B1 Cu2 Se4 Tl1 (Ama2, #40) by r2SCAN meta-GGA → formation energy -0.17 eV per atom
β-indium monoselenide (P63/mmc, #194), under uniaxial strain of +2% in the [0001] direction by HSE06+D3 (remark: doubtful: the differences between the cells may be largely numerical noise or rounding; without LO-TO splitting) → highest zone-center phonon frequency 232 cm⁻¹ [lab value: unstrained InSe (P63/mmc): highest zone-centre phonon 227 cm⁻¹ (micro-Raman at room temperature)]
Lu2 O5 Sr3 Te1 (P4/mmm, #123) by AM05 → theoretical band gap 2.13 eV
magnesium cadmium zinc selenide MgCd4Zn3Se8 (P3m1, #156) by DFT-LDA (remark: doubtful: it includes the strain energy of another functional's geometry) → formation energy -0.60 eV per atom